DFT results

Crystal, Space group, System, Theory, Result, experimental value
In2AlAsSb2, Imm2, "(100) biaxial strain, ε = +1.2%", r2SCAN meta-GGA, lattice constant a 4.382 Å; lattice constant b 13.50 Å; lattice constant c 6.330 Å; density 5.099 g/cm³; mean distance to the nearest neighbour 2.640 Å; shortest distance from Al to its first shell of neighbours 2.553 Å, -
Sn2F3I, Cmcm, +1% strain applied along the [100] axis, DFT (PBEsol), lattice constant a 4.310 Å; lattice constant b 13.49 Å; lattice constant c 9.015 Å; density 5.341 g/cm³; mean distance to the nearest neighbour 2.391 Å; shortest distance from I to its first shell of neighbours 3.497 Å, "Sn2F3I (Cmcm): a = 4.371, b = 13.502, c = 9.34 Å (diffraction, on the paper's own axes)"
ordered Sc0.5Ga0.5N, R-3m, at 12 GPa, DFT (PBEsol), lattice constant a 3.057 Å; lattice constant c 14.50 Å; density 6.059 g/cm³; mean distance to the nearest neighbour 2.126 Å; mean distance from the Ga site to its 6 nearest neighbours 2.113 Å, -
alpha-quartz silica, -, "(0001) biaxial strain, ε = +0.8%", DFT (PBE), lattice constant a 5.069 Å; lattice constant c 5.508 Å; density 2.442 g/cm³; mean distance to the nearest neighbour 1.626 Å; shortest distance from Si to its first shell of neighbours 1.626 Å; longest distance from Si to its first shell of neighbours 1.628 Å, "unstrained SiO2 (low quartz (trigonal), P3121): a = 4.91, c = 5.4 Å (low-temperature form, called beta in source); unstrained SiO2 (α-quartz (low quartz), P3121): density 2.65 g/cm³"